Calculated properties

PBE gives 10H-ZnS (P63mc) (+1.5% biaxial strain in the (10-10) plane) an electron band mass of 0.17 m0. Experimentally, unstrained ZnS (F-43m) has an electron mass of 0.2 m_e (infrared cyclotron resonance in pulsed fields).

PW91 predicts that GeTi3O8 (C2, no. 5) (remark: doubtful) has an electron band mass of 1.29 m0.

LDA gives ordered Cd0.25Zn0.75Se (P-43m, no. 215) (keeping the CdZn3S4 lattice) an electron band mass of 0.10 m0.

WC gives silver bismuth tantalum oxide (AgBiTa4O12) (P-1, no. 2) an electron band mass of 3.74 m0.

PBEsol+D3(BJ)+U predicts that HgZnS2 (P63mc) has an electron band mass of 0.07 m0.

PBE predicts that ordered AlP0.5As0.5 (Cc, no. 9) (remark: doubtful) has an electron band mass of 0.32 m0.

PBEsol predicts that Sr3ZrSn2O9 (Cmmm) has an electron band mass of 0.31 m0.

PBE predicts that indium aluminum phosphide (In5AlP6) (P3m1, no. 156) has an electron band mass of 0.07 m0.